CoF3 (R-3c): theory against experiment

Cohesive energy: expt.: 3.77 eV per atom (heats of formation) | calculated: r2SCAN+rVV10 4.09 eV/atom; r2SCAN 4 eV/atom
Formation energy: expt.: -790.36 kJ/mol, or -2.0479 eV/atom (formation enthalpy, 298.15 K, fluorination reaction calorimetry); -790 kJ/mol, or -2.05 eV/atom (formation enthalpy, 298 K); -790.78 kJ/mol, or -2.049 eV/atom (formation enthalpy) | calculated: r2SCAN -2.158 eV/atom; PBE -1.699 eV/atom; r2SCAN+rVV10 -2.181 eV/atom; HSE06 -2.249 eV/atom
Volume: expt.: 12.09 Å³/atom (diffraction) | calculated: PET-OMat-S (machine-learned potential) 12.48 Å³/atom; MACE-MPA-0 (machine-learned potential) 13.38 Å³/atom; HSE06 12.99 Å³/atom; r2SCAN 12.01 Å³/atom; r2SCAN+rVV10 11.28 Å³/atom; PBE 12.24 Å³/atom
Lattice constant a: expt.: 5.07 Å (D0_12); 5.035 Å (diffraction) | calculated: r2SCAN 4.924 Å; PBE 5.075 Å
Density: expt.: 3.88 g/cm³ (hexagonal); 3.89 g/cm³ (293 K); 3.9 g/cm³ | calculated: r2SCAN+rVV10 4.2 g/cm³; PBE 4.059 g/cm³; r2SCAN 4.01 g/cm³; HSE06 3.7 g/cm³
Lattice constant c: expt.: 13.29 Å; 13.22 Å (VF3 type); 13.3 Å (D0_12); 13.219 Å (diffraction) | calculated: PBE 13.17 Å; r2SCAN 13.23 Å